DFT results

Task: estimate the MACE-MPA-0+D3(BJ) (machine-learned potential) result for D019 Ti$_{3}$Al (+1% biaxial strain parallel to (11$\bar{2}$0)).
Answer: average volume per atom 16 Å3/atom
When unstrained Ti3Al (P63/mmc) is measured, the volume is 16.72 Å³/atom (300 K, diffraction).